Computed values

| Formula | Symmetry | System | Functional | Remark | Result | experiment |
|---|---|---|---|---|---|---|
| Mg3Zn2O5 | I4/mmm | - | PBEsol | - | formation energy from the elements -2.21 eV atom⁻¹ | - |
| Ga2AlAs2Sb | Cm | neutral Ga_i center, pure-element reservoirs, 36-atom supercell | PBEsol+D3(BJ) | doubtful: it includes the strain energy of another functional's geometry | energy of formation 0.88 eV | - |
| (010) arsenopyrite FeAsS surface | - | 14.0 Å thick layer | r2SCAN | doubtful | electron affinity (EA) 4.68 eV | - |
| MgCuO2 | P2_1/m | N_O center (site 4 of 4), doped with 12.5% nitrogen | r2SCAN | doubtful: the moment doesn't fit the electron count, so bands are partly filled on this k-mesh | computed largest energy gap near the Fermi level 1.220 eV; computed ε(lowest unoccupied) − ε(highest occupied) 0.000 eV | - |
| NiCu2 | I4/mmm | - | PBEsol | - | cell volume per atom 11.0 Å3/atom | - |
| OsRhAl2 | Fm-3m | - | r2SCAN+SOC | - | density of states within about 0.2 eV of the Fermi energy 0.275 states/eV per atom; Fermi velocity averaged over the Fermi surface 8.319 10⁵ m/s | - |
| Ta5NbN3 | Cm | - | PBEsol | - | mean bond length at the Nb site for 3-fold coordination 2.153 Å; mean bond length at the Ta site for 3-fold coordination 2.145 Å | - |
| Ti4PdPt3Si4 | P-43m | - | rVV10 | - | harmonic average of the effective mass of holes over crystal directions 0.798 m₀ | - |
| (001) tetragonal gamma-LiAlO2 surface | - | 9.4 Å thick layer | PBE | - | electron affinity (EA) 2.49 eV | - |
| CsI3 | Pnma | (010) surface, 6.8 Å film | LDA | - | computed minimum direct energy gap 1.878 eV | bulk CsI3 (Pnma): band gap = 1.79 eV (single crystal) |
| CoNiAl2 | P4/mmm | - | LDA | - | density of states within about 0.2 eV of the Fermi energy 0.522 states/eV per atom; Fermi velocity averaged over the Fermi surface 4.361 10⁵ m/s; electron spin polarization in an energy window around EF 12.45 %; largest local spin magnetic moment μ_spin 0.461 μB | - |
| Mg2AlIn | P2/m | Si_Al center, site fraction 1/8 | PBE | - | density of states within about 0.4 eV of the Fermi energy 0.383 states/eV per atom | - |
| TiCl4 | P2/c | - | LDA | - | formation energy from the elements -1.83 eV atom⁻¹ | - |
| MoSSe | P-3m1 | Re substituting for Mo, under -3% of biaxial strain in the (0001) plane (on the ordered crystal's own axes), 1 in 8 | PBE+D3(BJ) | - | ΔE_sub 1.50 eV | - |
| SnCSi6 | R3m | - | PBE | - | a-axis length 7.522 Å; c-axis length 9.338 Å | - |
| (100) PtNiGeSi surface | P2_1 | 4.9 Å thick layer | PBE | - | surface energy σ 0.58 J m⁻² | - |
| Pt2InAs | Pmn21 | (100) surface, 7.4 Å film | LDA | - | surface energy σ 1.29 J m⁻² | - |
| Nb2Mn | - | slab cut parallel to the (0001) plane, roughly 11 Å in thickness, a {111} face of the cubic parent, outermost niobium substituted with zirconium | PBE | - | mean distance to the closest neighbouring atom 2.658 Å; thickness d from the bottommost to the topmost atom 10.58 Å; minimum distance d_min from a substitution site to any atom in the rest of the slab 2.794 Å | - |
| 6H-CdI2 | P-3m1 | ultrathin sheet, thickness 1 layer | PBE+D3(BJ) | - | computed minimum direct energy gap 2.672 eV | CdI2 (P63mc): smallest direct gap = 3.8 eV (at an unstated temperature, by optical reflectivity, on a single crystal) |
| Sn7Ge | P-43m | Ga_Ge center, site fraction 1/4 | LDA | doubtful | density of states within about 0.4 eV of the Fermi energy 0.122 states/eV per atom | - |
| cubic WO3 | - | - | HSE06@PBE | - | computed largest energy gap near the Fermi level 2.133 eV; computed ε(lowest unoccupied) − ε(highest occupied) 2.133 eV | WO3 (phase not stated): band gap = 2.6 eV (direct) |
| (10-10) Ti2Ga surface | P6_3/mmc | 3.9 Å thick layer | PET-OMat-S (machine-learned potential) | - | surface energy σ 1.97 J m⁻² | - |
| Cs3CuO | P63/mmc | - | PBE0 | - | computed band-gap energy 3.08 eV | - |
| (0001) D019 Mg3Sn surface | - | 5.2 Å thick layer | r2SCAN+SOC | doubtful | density of states within about 0.2 eV of the Fermi energy 0.520 states/eV per atom | - |
| Na3ScCl6 | P2_1/c | Ti_Sc center, site fraction 1/4 | r2SCAN | - | total spin magnetic moment of the cell 1 μB; largest local spin magnetic moment μ_spin 0.833 μB | - |
| LiCoO2 | P4/mmm | F_O center (next to 2 Co and 4 Li), doped with 25% fluorine | PBE | doubtful | density of states within about 0.4 eV of the Fermi energy 0.699 states/eV per atom; electron spin polarization in an energy window around EF -58.06 %; total spin magnetic moment of the cell 6.315 μB; largest local spin magnetic moment μ_spin 2.441 μB | - |
| (0001) hcp Zr surface | - | 15.4 Å thick layer | EAM (force field) | - | surface energy σ 1.53 J m⁻² | Zr (α (hcp), P63/mmc): mean surface energy = 1.9 J/m² |
| (11-20) SbAs surface | R3m | 6.1 Å thick layer | LDA | - | electron affinity (EA) 4.70 eV | - |
| (100) TaVO5 surface | Pmn2_1 | 3.8 Å thick layer | revPBE | - | ionization potential 6.56 eV | - |
| Ca10ZnCdO12 | C2/m | - | MACE-MPA-0 (machine-learned potential) | - | G_VRH 60.15 GPa; aggregate Young's modulus Y (VRH) 151.9 GPa; max. Γ phonon freq. (computed cell) 499.9 cm⁻¹; alloy formation enthalpy from the P2/m parent compounds Ca5ZnO6 and Ca5CdO6 1.789 meV atom⁻¹; polycrystalline Poisson's ratio ν (Hill average) 0.263; isotropic aggregate VP 6.936 km/s | - |
| thenardite (Na2SO4) | Fddd | Cd_Na center, site fraction 1/8 | r2SCAN | - | ΔE_sub 3.98 eV | - |
| Zr10Al6O | P-31m | neutral Al_Zr center (site 3 of 3), pure-element reservoirs, 34-atom supercell | PBE | - | energy of formation -0.16 eV | - |